Calculated properties

- Mg4AuCu2Ga (R-3m): r²SCAN+SOC E_f -0.23 eV/atom
- Rb2O (Pnma): DFT (r2SCAN) V/N 23.9 A^3/atom [experiment: Rb2O (Fm-3m): volume 25.52 Å³/atom (diffraction)]